Simulation summary

PET-OMAD-S (machine-learned potential) run on Sc2Ag2Al in Cmmm finished: cell volume per atom = 18.7 A^3/atom
PET-MAD-S 1.6 (machine-learned potential) run on Ru6NbTi5 in Immm (remark: without LO-TO splitting) finished: ω_max(Γ) = 302 cm⁻¹
PBEsol run on MgZn2NiO4 in Cmmm finished: E_form = -1.50 eV per atom
r2SCAN run on NiLaSi2 (11-20) in R-3m, film thickness 5.9 Å finished: workfunction = 3.55 eV
PBEsol run on AgLaSrSSe2 in Cmcm, As at the Se position (AsSe), 1/12 substitution finished: calculated E_LUMO − E_HOMO = 0.000 eV
N12 run on Al3InSb4 (11-20) in R3m, film thickness 6.6 Å (remark: doubtful: the gap is so narrow that the bands may be crossed or inverted) finished: calculated band gap = 0.10 eV
HSEsol run on Ag4Au4Pd (001) in I4/mmm, film thickness 6.0 Å finished: calculated band gap = 0.00 eV
r2SCAN+rVV10 run on D022 Al3Ta in I4/mmm, Mn at the Ta position (MnTa), 20% Mn-doped finished: mean density of states in a window of roughly ±0.4 eV centred on E_F = 0.184 states/eV per atom, spin polarization near the Fermi level = -11.88 %, total spin magnetic moment of the cell = 2.376 μB, largest atomic spin magnetic moment = 2.940 μB
PBEsol run on NbTa2HfC4 in R3m finished: mean density of states in a window of roughly ±0.4 eV centred on E_F = 0.302 states/eV per atom
SevenNet-0 (machine-learned potential) run on C-type Lu2Si2O7 finished: VRH shear modulus G = 63.86 GPa, Hill Young's modulus E_H = 167.6 GPa, Poisson's ratio (Hill) = 0.312, longitudinal sound speed in the polycrystalline material = 6.163 km s⁻¹, transverse acoustic velocity v_T in polycrystalline form = 3.222 km s⁻¹, Debye temperature derived from elastic moduli = 459.8 K; vs experiment: Young's modulus = 198 GPa (beta (type C), ceramic, 300 K, nanoindentation)
PBEsol run on Au2BaP4 (100) in Fddd, film thickness 6.5 Å finished: workfunction = 4.21 eV
r2SCAN run on Al2Ga3N2P3 in Cm finished: unit cell dimension a = 11.95 Å, b = 3.562 Å, unit-cell edge length c = 8.741 Å
SG4 run on AlInAsSb (100) in Pmn21, film thickness 6.5 Å finished: calculated band gap = 0.85 eV
HSE06 run on vacancy-ordered double perovskite TiK2Cl6 (111), film thickness 22.5 Å finished: surface energy per unit area = 0.05 J/m²
HISS run on Pd8Cd7AuBi2 in C2 finished: calculated band gap = 0.00 eV
r2SCAN+D3(BJ) run on Tl3Al3Se4Te2 in Cm finished: mean interatomic distance between aluminum and its 4 nearest neighbouring atoms = 2.556 Å
MGGAC run on Au3Hf2 (101) in P4/nmm, film thickness 10.2 Å finished: mean density of states in a window of roughly ±0.2 eV centred on E_F = 0.558 states/eV per atom
PET-OMat-S (machine-learned potential) run on HfVAu4 in P4/mmm, (110) surface, 7.4 Å film finished: surface energy per unit area = 1.16 J/m²
r2SCAN run on Pt2Ge in I4/mmm, Bi at the Ge position (BiGe), 1/8 substitution finished: mean density of states in a window of roughly ±0.4 eV centred on E_F = 0.272 states/eV per atom
PBEsol+DMFT run on MnBa2Si3 in Fmmm finished: largest persistent d-electron local moment in the paramagnet = 3.633 μB, largest unscreened (instantaneous) d-shell local moment = 3.728 μB
r2SCAN run on Hf3Zr3CN5 in Pmm2, O substituting for N (site 3 of 5), 1 in 10 finished: mean density of states in a window of roughly ±0.4 eV centred on E_F = 0.278 states/eV per atom
HSE06 run on SiSb2Te4 in R-3m finished: calculated lowest direct bandgap = 0.532 eV, m_h* (harmonic average over directions) = 0.089 m₀
PBEsol+D3 run on Cu2MgSe2 in R-3m finished: calculated band gap = 0.44 eV
r2SCAN0 run on Sn3Sb6Te7Se5 in P1 finished: calculated band gap = 1.22 eV
r2SCAN+SOC run on InAu5Pd6 (001) in Immm, film thickness 12.5 Å (remark: doubtful: it includes the strain energy of another functional's geometry) finished: surface energy per unit area = 1.36 J/m²
LDA run on Al2IrLa in R3m finished: mean density of states in a window of roughly ±0.4 eV centred on E_F = 0.704 states/eV per atom
r2SCAN run on SnSi3 in Pm, Sb at the Sn position (SbSn) (site 3 of 3), 1/6 substitution finished: substitution energy E_sub = 0.28 eV
PBEsol run on Fe3InSnPb in Amm2 finished: Poisson's ratio (Hill) = 0.261, longitudinal sound speed in the polycrystalline material = 4.286 km s⁻¹, transverse acoustic velocity v_T in polycrystalline form = 2.436 km s⁻¹, Debye temperature derived from elastic moduli = 308.8 K
rev-vdW-DF2 run on Cu2Sn3, (0001) film, about 8 Å thick finished: mean density of states in a window of roughly ±0.2 eV centred on E_F = 0.624 states/eV per atom
r2SCAN run on Zn2RhY3 in P4/mmm, Co at the Rh position (CoRh), 1/4 substitution finished: mean density of states in a window of roughly ±0.4 eV centred on E_F = 0.631 states/eV per atom, spin polarization near the Fermi level = 0.36 %, total spin magnetic moment of the cell = 0.762 μB, largest atomic spin magnetic moment = 1.610 μB
HSE06 run on CuAg4La5 (101) in P4/mmm, film thickness 7.2 Å finished: workfunction = 3.00 eV
PBEsol run on Ti6CN5 in P-3m1, B substituting for N (site 3 of 3), 1 in 20 finished: mean density of states in a window of roughly ±0.4 eV centred on E_F = 0.370 states/eV per atom